r²SCAN+rVV10 gives Pb3CaI8 (P-3m1) a cell volume per atom of 41.9 Å³ per atom.
GGA-PBE predicts that Si10GeCSn8 (P1) has a cell volume per atom of 24.7 Å³ per atom.
r²SCAN+D3(BJ) predicts that face-centered cubic Sr has a cell volume per atom of 55.3 Å³ per atom. Experiment gives Sr (Fm-3m) a volume of 56.32 Å³/atom (diffraction).
MACE-MPA-0+D3(BJ) (machine-learned potential) gives CdZnO2 (R3m) a cell volume per atom of 14.2 Å³ per atom.
GGA-PBEsol gives ordered LiTa0.5Nb0.5O3 (R3) a cell volume per atom of 10.5 Å³ per atom.
GGA-PBE predicts that In2AlN3 (Cmc21) has a cell volume per atom of 13.9 Å³ per atom.
GGA-PBEsol gives ordered Hf0.5Zr0.5 (P-6m2) a cell volume per atom of 22.0 Å³ per atom.
GGA-PBEsol gives Heusler SnMnNi2 a cell volume per atom of 13.2 Å³ per atom. In experiments on SnMnNi2 (Fm-3m), the volume is 13.85 Å³/atom (diffraction).
MACE-MPA-0 (machine-learned potential) gives ordered Hf0.5Ti0.5GaAs (C2) a cell volume per atom of 16.7 Å³ per atom.
PW91 gives Cd2Au3 (C2/m) a cell volume per atom of 19.0 Å³ per atom.
r²SCAN+D4 gives ordered KBr0.75Cl0.25 (Im-3m) a cell volume per atom of 29.9 Å³ per atom.
PET-OMat-S (machine-learned potential) gives NiCoGeSi (Pmn21) a cell volume per atom of 12.7 Å³ per atom.
PET-OMat-S (machine-learned potential) gives FeKCl3 (Pnma) a cell volume per atom of 24.4 Å³ per atom. As measured, it has a volume of 23.71 Å³/atom (diffraction).
GGA-PBEsol predicts that ordered Al0.5Ga0.5P0.5As0.25Sb0.25 (Cm) has a cell volume per atom of 22.9 Å³ per atom.
GGA-PBEsol predicts that rocksalt AgCl (Fm-3m) has a cell volume per atom of 20.2 Å³ per atom. Experiment gives it a volume of 21.33 Å³/atom (diffraction).
PET-MAD-S 1.6 (machine-learned potential) predicts that ordered Ga0.4Al0.6As (Cm) has a cell volume per atom of 22.9 Å³ per atom.
PET-MAD-S 1.6 (machine-learned potential) predicts that Hf2W3Ti3Si8 (Pmm2) (remark: doubtful: it relaxed to a cell whose proportions differ from the given one's by over 8%) has a cell volume per atom of 15.5 Å³ per atom.
PET-MAD-S 1.6 (machine-learned potential) gives SnCs2Cl6 (Fm-3m) a cell volume per atom of 31.9 Å³ per atom. In experiments on it, the volume is 30.78 Å³/atom (diffraction).
SevenNet-0 (machine-learned potential) gives In5Ta2Hf4 (C2/c) a cell volume per atom of 22.0 Å³ per atom.
GGA-PBE gives Fe (Fm-3m) (remark: doubtful) a cell volume per atom of 10.4 Å³ per atom. Measurements on Fe (Im-3m) find a volume of 11.84 Å³/atom (diffraction).
MACE-MPA-0 (machine-learned potential) gives rocksalt BP a cell volume per atom of 10.3 Å³ per atom. As measured, BP (F-43m) has a volume of 11.68 Å³/atom (diffraction).
GGA-PBE predicts that tetragonal Pt2Si has a cell volume per atom of 15.8 Å³ per atom. As measured, Pt2Si (I4/mmm) has a volume of 15.49 Å³/atom (diffraction).
SevenNet-l3i5 (machine-learned potential) gives SrSnO3 (Imma) a cell volume per atom of 13.8 Å³ per atom. Experimentally, SrSnO3 (Pnma) has a volume of 13.13 Å³/atom (diffraction).
GGA-PBE predicts that Nb2S5 (C2) has a cell volume per atom of 26.9 Å³ per atom.
GFN1-xTB (tight binding) gives GeCSi3 (Cm) a cell volume per atom of 17.7 Å³ per atom.
PET-OMAD-S (machine-learned potential) predicts that Sn2Cu2AgPd3 (Pm) has a cell volume per atom of 15.5 Å³ per atom.
GGA-PBEsol predicts that CuPt-ordered GaP0.5As0.5 has a cell volume per atom of 21.3 Å³ per atom.
GGA-PBE predicts that Ta2N (P-31m) has a cell volume per atom of 13.5 Å³ per atom.
PET-MAD-S 1.6+D3(BJ) (machine-learned potential) predicts that ordered W0.5Mo0.5Se1.5Te0.5 (Pmc21) has a cell volume per atom of 21.9 Å³ per atom.
optB88-vdW predicts that W3Nb3C5 (Cm) has a cell volume per atom of 11.8 Å³ per atom.
optB88-vdW gives 24H-CdI2 a cell volume per atom of 37.6 Å³ per atom. As measured, it has a volume of 35.45 Å³/atom (diffraction).
r²SCAN+D3(BJ) predicts that HfZrSe2Te2 (P2/m) has a cell volume per atom of 28.4 Å³ per atom.